Calculated properties

compound & space group & functional & bulk modulus [GPa] & lab value \\
\hline
Pb4O3I2 & Pbam & r2SCAN+rVV10 & 18 & - \\
Sr2Ni2GeP & P21 & r²SCAN & 76 & - \\
Pt7Al & Fm-3m & r²SCAN & 258 & - \\
monoclinic Ag2 Li4 Mg2 Na3 Sr1 Te8 & C2 & r²SCAN & 28 & - \\
orthorhombic La2 Mg1 Se3 Te1 & Pnma & r²SCAN & 32 & - \\
monoclinic O8 Te1 V2 Zn1 & P2_1/c & r2SCAN+U & 44 & - \\
monoclinic Ta3FeCo8 intermetallic & C2/m & r²SCAN & 243 & - \\
antiperovskite Sr3GeO & Pnma & r2SCAN+rVV10 & 51 & - \\
InSbO4 & P21/c & r2SCAN+rVV10 & 195 & - \\
reedmergnerite (NaSi3BO8) & - & r2SCAN+rVV10 & 79 & bulk modulus 68.7 GPa (triclinic feldspar, B ordered in T1o, high-pressure powder X-ray diffraction) \\
cubic PaCo2Zn intermetallic & Fm-3m & r²SCAN & 135 & - \\
orthorhombic La15 O16 Ru1 S8 Se4 & Pmm2 & r²SCAN & 81 & - \\
monoclinic rubidium vanadium oxide RbV3O8 & P2_1/m & r2SCAN+rVV10 & 39 & - \\
monoclinic strontium tantalum oxide Sr5Ta6O20 & P2_1 & r2SCAN+rVV10 & 129 & - \\
orthorhombic copper manganese oxide CuMnO2 & Cmcm & r2SCAN+U & 129 & CuMnO2 (monoclinic distorted delafossite, C2/m): bulk modulus 116 GPa (powder, synchrotron XRD in diamond anvil cell) \\
trigonal scandium rhodium germanide ScRh3Ge2 & P-3m1 & r²SCAN & 167 & - \\
tetragonal Ba8 O15 & I4mm & r²SCAN & 75 & - \\
triclinic calcium indium oxide Ca8In2O11 & P-1 & r²SCAN & 112 & - \\
rhombohedral zirconium nitride fluoride & R-3m & r2SCAN+rVV10 & 193 & - \\
orthorhombic Cs2PtAu2 intermetallic & Cmce & r2SCAN+rVV10 & 41 & - \\
MoOsB4 & Pmmn & r²SCAN & 325 & - \\
orthorhombic zinc orthoborate & Pnnm & r²SCAN & 156 & - \\
Ni4Ga4Sn & P4/nmm & r²SCAN & 143 & - \\
triclinic Cu1 Gd1 Ge24 H1 P5 Si32 & P1 & r²SCAN & 80 & - \\
Ni2Ir3Pt3 & P4/mmm & r²SCAN & 282 & - \\
pyrochlore Tl2Ru2O7 & - & r²SCAN & 174 & - \\
Zr5Bi3S & P63/mcm & r2SCAN+rVV10 & 114 & - \\
cubic silver cadmium oxide AgCd3O4 & Pm-3m & r²SCAN & 149 & - \\
tetragonal Hg2 In5 K8 Te16 V1 & I-4m2 & r2SCAN+rVV10 & 22 & - \\
orthorhombic Cs1 I1 Se4 Si12 Te8 Zr12 & Cmmm & r2SCAN+rVV10 & 54 & - \\
LaPt & P63/mmc & GGA-PBEsol & 93 & - \\
delafossite CuAlO2 & R-3m & r2SCAN+rVV10 & 192 & bulk modulus 200 GPa (high-pressure X-ray diffraction) \\